First-principles data

DFT (r2SCAN) gives Zn₃CdSn₄As₆Sb₂ [No. 1] a volume of 27.6 Å³/atom. DFT (r2SCAN) gives NbSn [I4/mmm] (+1.6% uniaxial strain along [001]) a volume of 22.8 Å³/atom. r2SCAN+rVV10 predicts that intermetallic Fe₄PtPd [No. 216] (uniaxially strained by -1% along [001]) has a computed band gap of 0.00 eV. DFT-PBEsol gives Lu3Pb7 [Cmmm] a formation energy of -0.27 eV/atom. DFT (LDA) gives intermetallic La₆InPb₂ [No. 189] (remark: doubtful: it includes the strain energy of another functional's geometry) a formation energy of -0.47 eV/atom. DFT-PBEsol predicts that In₂PSb [No. 115] has a density of states within about 0.2 eV of the Fermi level of 0.391 states/eV per atom and a mean Fermi velocity of 9.807 10⁵ m/s. DFT (r2SCAN) gives Hf7Ru [I4/mmm] a reflectance at 589 nm of 57.06 %, a refractive index at 589 nm of 2.907, an extinction coefficient at 589 nm of 3.437, a refractive index at 193 nm of 1.449 and an extinction coefficient at 193 nm of 2.242. PET-OMat-S (machine-learned potential) gives iron cobalt germanide (FeCo₆Ge) [No. 187] a shear modulus (Hill average) of 85.65 GPa, a Young's modulus (Hill average) of 207.6 GPa, an elastic constant C11 of 254.0 GPa, an elastic constant C12 of 83.93 GPa, an elastic constant C13 of 34.10 GPa and an elastic constant C33 of 270.4 GPa. rev-vdW-DF2+SOC predicts that intermetallic Zr₂FeIr [No. 123] (collinear up-up-down state) (remark: doubtful) has an energy relative to the parallel start of 14.52 meV per Fe atom. SevenNet-l3i5 (machine-learned potential) gives Ni2Cu2In5Bi [P3m1] a volume of 19.9 Å³/atom. DFT (r2SCAN) gives copper indium aluminum selenide (Cu₂InAlSe₄) [No. 5] an onset of strong absorption (10 per μm) of 1.909 eV, a reflectance at 589 nm of 31.44 %, a refractive index at 589 nm of 3.303, an extinction coefficient at 589 nm of 0.868, a refractive index at 193 nm of 2.539 and an extinction coefficient at 193 nm of 1.865. DFT-PBEsol predicts that strontium copper nickel phosphide (SrCuNiP₂) [No. 22] (I4̄m2 ordering) has a volume of 15.4 Å³/atom. MACE-MPA-0 (machine-learned potential) predicts that In3TiSn2O6 [C2/m] (C2/m order with 56% unlike pairs) has an energy relative to the C2/m order with 67% unlike pairs of -1.064 meV/atom. DFT-PBEsol predicts that KAgH3 [I4/mmm] has a shear modulus (Hill average) of 15.44 GPa, a Young's modulus (Hill average) of 36.58 GPa, an elastic constant C11 of 56.19 GPa, an elastic constant C12 of 5.24 GPa, an elastic constant C13 of 7.78 GPa and an elastic constant C33 of 27.86 GPa. MACE-MPA-0 (machine-learned potential) predicts that Sr3Sc3Ge2NbO14 [P321] has an elastic constant C44 of 25.07 GPa, a Poisson's ratio (Hill average) of 0.413, a longitudinal speed of sound in a polycrystal of 5.196 km/s, a transverse speed of sound in a polycrystal of 1.998 km/s and an elastic Debye temperature of 274.9 K. DFT (r2SCAN) predicts that magnesium zinc cadmium oxide (Mg₂ZnCdO₄) [No. 12] (lattice fixed to that of Mg₂ZnGeO₄) has an onset of strong absorption (10 per μm) of 3.826 eV, a reflectance at 589 nm of 11.32 %, a refractive index at 589 nm of 2.014, an extinction coefficient at 589 nm of 0.000, a refractive index at 193 nm of 2.065 and an extinction coefficient at 193 nm of 0.605. HLE17 gives molybdenum oxide (Mo₂O₃) [No. 167] (uniaxially strained by +2% along [112̄0]) a density of states within about 0.2 eV of the Fermi level of 0.163 states/eV per atom. DFT-PBEsol predicts that lithium lutetium iron oxide (LiLu₂FeO₆) [No. 148] (collinear up-up-down state) has a magnetic moment of 0.10 μB/atom. PET-OMAD-S (machine-learned potential) gives Tl₃AsSe₃ [No. 160] (uniaxially strained by +1.5% along [11̄00]) an energy relative to the unstrained cell of 0.186 meV/atom and a uniaxial stress, positive in tension of 0.131 GPa. DFT (r2SCAN) gives GaSb₅Te₉ [No. 156] a density of states within about 0.4 eV of the Fermi level of 0.190 states/eV per atom. DFT-PBEsol predicts that CrPt3 [P63/mmc] has a volume of 14.4 Å³/atom. In the lab, CrPt3 (Pm-3m) shows a volume of 14.52 Å³/atom (diffraction). PET-OMat-S (machine-learned potential) gives titanium selenide (Ti₃Se₅) [No. 15] (uniaxially strained by +2.4% along [010]) a volume of 21.3 Å³/atom. hybrid DFT (HSE06) gives CsCoC4O4 [I-4] (-1.5% biaxial strain in the (001) plane) a computed band gap of 4.96 eV. DFT (r2SCAN) predicts that strontium calcium yttrium oxide (SrCaY₄O₈) [No. 38] (remark: doubtful) has a hole mass (harmonic mean over directions) of 1.446 m_e. hybrid DFT (HSE06) gives bcc Al (under 2.5 GPa pressure) a density of states within about 0.2 eV of the Fermi level of 0.347 states/eV per atom and a mean Fermi velocity of 18.54 10⁵ m/s. r2SCAN+D3(BJ) predicts that InPbS3 [C2/m] has a density of 5.503 g/cm³, a mean distance to the nearest neighbour of 2.546 Å, a lattice constant a of 12.70 Å, a lattice constant b of 3.926 Å, a lattice constant c of 10.13 Å and a β of the conventional cell of 92.14 °. DFT-PBEsol predicts that Hf4C3Se [Cmmm] has a formation energy of -0.93 eV/atom. HSE12s gives intermetallic Fe₃Co₂PdNi₆ [No. 25] (remark: doubtful: the cell isn't fully relaxed) a volume of 13.1 Å³/atom. DFT (r2SCAN) gives NaBaCdAs [P4/nmm] a computed band gap of 0.00 eV. DFT-PBEsol gives CsRbSn2O3 [R-3m] (+2.4% shear strain between [1-100] and [0001]) (remark: doubtful: the result may have an error that comes from the set-up or the analysis) an electron effective mass of 0.28 m_e. hybrid DFT (HSE06) gives zirconium boride (ZrB) [No. 62] (lattice fixed to that of TiB) a bulk modulus of 383 GPa. RPA@r2SCAN predicts that intermetallic Ti₅Mo [No. 164] has a formation energy of 0.05 eV/atom.